Simulation summary

BaBe2As2 in I4/mmm by r²SCAN -> formation energy from the elements -0.78 eV atom⁻¹
Cs2Ca(O2)2 in I41/amd by r²SCAN -> V/N 19.2 A^3/atom
Be₂B₂O₅ in Ccc2 by r²SCAN -> high-frequency dielectric constant ε∞ (r2SCAN) 2.85
YScB8 in P4/mbm by r²SCAN -> calculated density 3.75 g cm⁻³, energy above the lowest-energy combination of other phases 16 meV/atom, cohesive energy per atom 6.36 eV atom⁻¹, DOS at the Fermi level 0.11 per eV per atom
K3W2Cl9 in R3 by r2SCAN+U -> V/N 27.6 A^3/atom; vs experimental value: K3W2Cl9 (P63/m): volume = 25.86 Å³/atom (diffraction)
BeP₂O₆ in Fdd2 by PBE0 -> energy above the lowest-energy combination of other phases -107 meV/atom
ZnNi₂Co₂O₅ in I4/mmm by r2SCAN+U -> V/N 9.5 A^3/atom
La₃Au₃Sb₄ in I4̄3d by r²SCAN -> calculated density 9.32 g cm⁻³, energy above the lowest-energy combination of other phases -69 meV/atom, cohesive energy per atom 4.31 eV atom⁻¹
Ba₂Eu₂Cu₂Ti₂O₁₁ in P4/mmm by r²SCAN (remark: the magnetic order is undecided) -> maximum atomic magnetic moment μ_max 6.32 μ_B, volume magnetization μ0M 0.58 T, abs(P(EF)) 79 %
SrRh₃Si₂ in P6/mmm by r²SCAN -> magnetic moment 0.00 μB per atom
TaCoNi in Imma by r²SCAN -> calculated density 13.07 g cm⁻³, energy above the lowest-energy combination of other phases 82 meV/atom, cohesive energy per atom 5.94 eV atom⁻¹, DOS at the Fermi level 0.81 per eV per atom
SrCaSn in Pnma by r²SCAN -> incompressibility 32 GPa